[PBE+D3(BJ)] Sb2Se3 (Pnma), two-dimensional crystal, 1 layer: computed band gap = 0.81 eV [lab value: bulk Sb2Se3 (orthorhombic, (Sb2Se3)n ribbons along c, Pnma): band gap = 1.29 eV (single crystal, 300 K, optical absorption)]
[PBE+D3] BiSbTe3 (C2/m), two-dimensional crystal, 2 layers: computed band gap = 0.51 eV
[HSE06 hybrid DFT] TiZrO4 (P2/c): computed band gap = 4.42 eV [lab value: TiZrO4 (alloy, Pbcn): band gap = 3.65 eV (diffuse reflectance at room temperature)]
[HSE06 hybrid DFT] Pd2As3P (P1): computed band gap = 0.92 eV
[HSE06@PBE] α-GeSe, two-dimensional crystal, 3 layers: computed band gap = 1.39 eV [lab value: GeSe (Pnma): band gap = 1.26 eV (nanostructure, 4 layers, diffuse reflectance)]
[GLLB-SC] Mo2S3Se (C2/m): computed band gap = 1.11 eV [lab value: Mo2S3Se (alloy, P63/mmc): optical gap = 1.79 eV (1 layer, photoluminescence)]
[GGA-PBE] Au2Y3, slab model of the (100) surface, about 8 Å thick, with Ag for the outermost Au: computed band gap = 0.00 eV
[HSE06 hybrid DFT] wurtzite InP(10-10) slab (P6_3mc), 7.2 Å film: computed band gap = 1.92 eV [lab value: InP (P63mc): band gap = 1.42 eV (nanostructure, 300 K, photoluminescence)]